DFT results

LiBiO2 in Ibam, #72 | DFT-HSE06 | computed E_gap 3.2 eV
CdCl2 in R-3m | HSE06+D3 | computed E_gap 4.9 eV [measured: band gap 6.4 eV (single crystal, near-normal-incidence reflectance)]
trirutile Al2TeO6 | GW (G₀W₀@r²SCAN) | computed E_gap 5.3 eV
cesium ditungstate in C2/c, #15 | DD-r²SCANH with spin-orbit coupling | computed E_gap 8.3 eV
indium oxide fluoride in Fddd, #70 | DFT-HSE06 | computed E_gap 3.5 eV
ZrNBr in R-3m | DFT-HSE06 | computed E_gap 2.4 eV
Tm6ReO12 in R-3, #148 | DFT-r2SCAN (remark: 4f levels left out) | computed E_gap 0.5 eV
CsCu3O2 in P-3m1, #164 | DFT-HSE06 | computed E_gap 2.7 eV
As2TeS2 in P21/c, #14 | DFT-HSE06 | computed E_gap 2.0 eV
ThCr2Si2-type SmNi2As2 | DFT-r2SCAN (remark: 4f levels left out) | computed E_gap 0.0 eV
ReSiN3 in P-3m1, #164 | DFT-HSE06 | computed E_gap 0.0 eV
ScB6S4 in R-3 | DFT-HSE06 | computed E_gap 1.4 eV